DFT results

Li$_{4}$CaCdGe$_{2}$ (R$\bar{3}$m) by r²SCAN+rVV10 (remark: doubtful: it includes the strain energy of another functional's geometry) → formation energy from the elements -0.34 eV per atom
alpha-Si$_{3}$N$_{4}$, ε$_{biax}$ = -1.5% in the (0001) plane by PBEsol → calculated bandgap 4.94 eV [experiment: unstrained Si3N4 (P31c): optical gap 5.6 eV (powder, diffuse reflectance edge)]
AgNiSn$_{2}$ (P$\bar{3}$m1) by vdW-DF → density of states within about 0.2 eV of the Fermi energy 0.514 states/eV per atom, mean Fermi velocity ⟨v$_{F}$⟩ 6.771 10⁵ m/s
ScSb3Se2Te4 (R3m) by LDA → V/N 28.8 Å^3/atom
Ti2SiGe (Pmmm) by PBE → density of states within about 0.2 eV of the Fermi energy 0.610 states/eV per atom, mean Fermi velocity ⟨v$_{F}$⟩ 3.645 10⁵ m/s
Pb$_{2}$SnSeTe$_{2}$ (Imm2), ε$_{biax}$ = +1.6% in the (010) plane by CHGNet 0.3.0 (machine-learned potential) → V/N 33.1 Å^3/atom
TaNb$_{5}$N$_{6}$ (Pmm2), ε$_{biax}$ = +1% in the (100) plane by PBEsol → cell length a 2.912 Å, b-axis length 8.653 Å, lattice constant c 5.118 Å, density 9.391 g/cc, nearest-neighbor distance averaged over all atoms 2.220 Å, minimum first-shell distance around Ta 2.217 Å
Ca$_{3}$Zr$_{3}$Sn$_{2}$C$_{2}$ (P$\bar{4}$m2), ε$_{biax}$ = +1% in the (100) plane by SCAN → calculated bandgap 0.00 eV
PbSi$_{4}$Ge$_{5}$ (R3m) by PBEsol → V/N 23.0 Å^3/atom
cubic perovskite BaZrO$_{3}$ by PBE → calculated bandgap 3.29 eV [experiment: band gap 5.3 eV (cubic perovskite)]
Mn$_{2}$Au (Cmcm) by r2SCAN (remark: doubtful: it includes the strain energy of another functional's geometry) → formation energy from the elements -0.10 eV per atom
TiSeTe (R3m) by r2SCAN → calculated bandgap 0.17 eV
Co$_{2}$IrAg (Pmm2) by PBEsol → formation energy from the elements 0.36 eV per atom
CeB$_{6}$ (Pm$\bar{3}$m) by r2SCAN → net magnetic moment μ 0.13 μB/atom
Sc2Se2Te (R3m) by LDA → lowest optical-branch frequency at the BZ center (negative for an imaginary mode) 63.33 cm^-1
Ti$_{3}$Nb$_{2}$N$_{5}$ (R$\bar{3}$m) by PET-OMAD-S (machine-learned potential) → stiffness matrix element C44 194.2 GPa
W2AlC (P63/mmc) by WC → density of states within about 0.2 eV of the Fermi energy 0.650 states/eV per atom
ordered In$_{0.5}$Sc$_{0.25}$Al$_{0.25}$N (Cm) by LAK → hole eff. mass (directional harmonic avg.) 1.435 m₀
K$_{2}$CoTiO$_{4}$ (Pmm2), at p = 4 GPa by PET-OMat-S (machine-learned potential) → V/N 12.5 Å^3/atom
TiZrPTe$_{2}$, two-dimensional crystal, +4.8% in-plane uniaxial strain perpendicular to the shortest lattice vector, other dimensions fixed by PET-OMat-S (machine-learned potential) → strain energy per atom 15.59 meV/atom, in-plane uniaxial stress (+ tensile, − compressive) 4.142 N/m
Ga$_{6}$AlP$_{2}$As$_{5}$ (R3m) by r2SCAN → cell length a 3.965 Å, lattice constant c 67.96 Å, density 4.748 g/cc, nearest-neighbor distance averaged over all atoms 2.412 Å, minimum first-shell distance around As 2.435 Å, d$_{max}$ from As to its first coordination shell 2.454 Å
TiInP$_{2}$ (P4/mmm) by rVV10 → stiffness matrix element C13 44.11 GPa, stiffness matrix element C33 146.8 GPa, stiffness matrix element C44 30.77 GPa, VRH Poisson's ratio 0.274, longitudinal sound velocity v$_{l}$ (polycrystalline) 5.659 km/s, shear sound speed (polycrystalline) 3.158 km/s
ordered ScSbSe$_{0.5}$S$_{1.5}$Te, two-dimensional crystal by PBEsol → nearest-neighbor distance averaged over all atoms 2.664 Å, thickness t measured between outermost atomic centres 6.809 Å, cell length a 7.905 Å, b-axis length 13.69 Å, mean radius of the first coordination shell around the scandium site 2.684 Å
NaFeV$_{2}$O$_{7}$ (P2/c) by r2SCAN → largest local spin magnetic moment μ$_{spin}$ 4.090 Bohr magnetons
ZrVTi2Si4 (Pmmm) by LDA (VWN) → calculated bandgap 0.00 eV
ordered SrHf$_{0.5}$Ti$_{0.5}$O$_{3}$ (P4/mmm), -2% uniaxial strain parallel to [100] by PBEsol → strain energy per atom 4.432 meV/atom, longitudinal stress in uniaxial tension (+) or compression (−) -5.392 GPa
Nb2CTi (R-3m) by r2SCAN → V/N 15.1 Å^3/atom
TiCrN$_{2}$ (R$\bar{3}$m) by PET-OMat-S (machine-learned potential) → V/N 9.1 Å^3/atom
Na$_{2}$MgSn (P6$_{3}$/mmc) by MACE-MPA-0 (machine-learned potential) → V/N 27.6 Å^3/atom [experiment: volume 27.85 Å³/atom (293 K, diffraction)]
HgZn3S2Se2 (P3m1) by r²SCAN+D3(BJ) → B$_{0}$ 68 GPa
Zn2InGaO5 (P63/mmc), -1.5% biaxial strain in the (0001) plane by PET-OMat-S (machine-learned potential) → strain energy per atom 4.333 meV/atom, average in-plane stress (tensile positive) -3.861 GPa
Re$_{2}$MoO$_{9}$ (P4/mmm) by r2SCAN → density of states within about 0.4 eV of the Fermi energy 0.186 states/eV per atom